{"compound": "CoNi2Cu5", "space_group": "#160", "method": "r2SCAN", "computed energy band gap [eV]": 0.00}
{"compound": "BaSiTe3", "space_group": "#2", "method": "r2SCAN", "remark": "doubtful", "m_h* (harmonic average over directions) [m₀]": 1.047}
{"compound": "Sb6Se4Te5", "space_group": "#2", "system": "neutral selenium-site vacancy (6-fold site), 30-atom simulation cell, with respect to the elemental phases", "method": "r2SCAN+rVV10+SOC", "remark": "doubtful: it includes the strain energy of another functional's geometry", "formation enthalpy [eV]": 1.66}
{"compound": "ordered Ge0.75Si0.25", "space_group": "#156", "system": "nitrogen substituting for silicon (site 1 of 4), substituted fraction x = 1/12", "method": "r2SCAN", "substitutional energy [eV]": 2.26}
{"compound": "NiS6F2", "space_group": "#12", "method": "rVV10", "remark": "not the ground state", "magnetization M [μB per atom]": 0.22}
{"compound": "BaYIn2", "space_group": "P4/mmm", "system": "(110) surface, 11.0 Å film", "method": "r2SCAN+SOC", "electron work function [eV]": 3.05}
{"compound": "chalcopyrite ZnSiAs2", "space_group": "I-42d", "system": "Bi substituting for As, 1 in 16", "method": "TPSS", "remark": "doubtful: it includes the strain energy of another functional's geometry", "substitutional energy [eV]": 1.34}
{"compound": "Pa3As4", "space_group": "#220", "system": "neutral arsenic self-interstitial, supercell of 28 atoms, under arsenic-rich conditions", "method": "HSE06", "remark": "doubtful: it includes the strain energy of another functional's geometry", "formation enthalpy [eV]": 2.12}
{"compound": "VNiP", "space_group": "#189", "system": "silver substituting for nickel, substituted fraction x = 1/9", "method": "PBEsol", "substitutional energy [eV]": 3.00}
{"compound": "Nb2Rh5Pt5 (100) surface", "space_group": "#12", "system": "d_slab = 5.2 Å", "method": "PBEsol", "E_surf [J/m^2]": 2.57}
{"compound": "Ba4PdZn3", "space_group": "#25", "system": "mercury substituting for zinc (site 3 of 3), substituted fraction x = 1/12", "method": "PBEsol", "substitutional energy [eV]": -0.76}
{"compound": "CaSc2Pd2 (100) surface", "space_group": "#127", "system": "d_slab = 7.8 Å", "method": "optPBE-vdW", "density of electronic states g(E) within roughly 0.2 eV on either side of the Fermi level [states/eV per atom]": 0.986}
{"compound": "ScMo2Al2In2", "space_group": "#44", "method": "r2SCAN", "formation energy per atom [eV atom⁻¹]": -0.16}
{"compound": "Ba3Pt7Ga2", "space_group": "#12", "system": "aluminum substituting for platinum (6-fold site), substituted fraction x = 1/21", "method": "SevenNet-l3i5 (machine-learned potential)", "substitutional energy [eV]": 0.07}
{"compound": "brownmillerite dicalcium aluminate", "system": "niobium substituting for aluminum (4-fold site), substituted fraction x = 1/8", "method": "r2SCAN", "computed largest E_g near the Fermi energy [eV]": 2.279, "computed gap between the highest occupied and lowest unoccupied levels [eV]": 1.616}
{"compound": "InGa5S6", "space_group": "#156", "system": "germanium substituting for indium, substituted fraction x = 1/4", "method": "LDA", "remark": "doubtful: the moment doesn't fit the electron count, so bands are partly filled on this k-mesh", "net μ_spin per cell [μB]": 0.555, "largest local spin magnetic moment μ_spin [μB]": 0.166}
{"compound": "MgTl2SiSe4", "space_group": "#121", "method": "HSE06", "a-axis lattice constant [Å]": 8.146, "lattice constant c [Å]": 6.559, "theoretical density [g/cm^3]": 5.930, "average nearest-neighbor distance [Å]": 2.577, "min. internuclear distance [Å]": 2.290}
{"compound": "cinnabar mercury telluride", "system": "cobalt substituting for mercury, substituted fraction x = 1/12", "method": "HSE06", "computed largest E_g near the Fermi energy [eV]": 1.267, "computed gap between the highest occupied and lowest unoccupied levels [eV]": 1.267, "net μ_spin per cell [μB]": 3, "largest local spin magnetic moment μ_spin [μB]": 2.601, "measured": "undoped HgTe (F-43m): band gap 0 eV (a semimetal, at an unstated temperature)"}
{"compound": "Sc5Zn4Al (101) surface", "space_group": "#123", "system": "d_slab = 13.0 Å", "method": "HSE06", "remark": "doubtful: it includes the strain energy of another functional's geometry", "E_surf [J/m^2]": 1.59}
{"compound": "MgV2O4", "space_group": "#141", "system": "hafnium substituting for vanadium, substituted fraction x = 1/8", "method": "HSE06", "remark": "doubtful: it includes the strain energy of another functional's geometry", "substitutional energy [eV]": -1.33}
{"compound": "CrMnAl2", "system": "(110) surface slab, ~10 Å thick", "method": "PBEsol+DMFT", "maximum long-time d-shell magnetic moment in the paramagnetic phase [μB]": 0.469, "largest instantaneous d-electron local moment [μB]": 2.098, "quasiparticle mass enhancement 1/Z": 1.382}
{"compound": "La7Ac", "space_group": "#225", "method": "MACE-MPA-0 (machine-learned potential)", "bulk modulus [GPa]": 23}
{"compound": "ZrNiCu4", "space_group": "#216", "system": "neutral nickel antisite on the copper site, 24-atom simulation cell, with respect to the elemental phases", "method": "HSE06", "remark": "doubtful: it includes the strain energy of another functional's geometry", "formation enthalpy [eV]": -0.11}
{"compound": "MnPt2Ni9", "system": "(0001) surface slab, thickness ≈ 12 Å, indexed as {111} in the underlying cubic cell, Co substituted for the outermost Ni", "method": "HISS", "density of electronic states g(E) within roughly 0.2 eV on either side of the Fermi level [states/eV per atom]": 0.233, "spin polarization ratio near the Fermi energy [%]": 14.54, "largest local spin magnetic moment μ_spin [μB]": 4.142}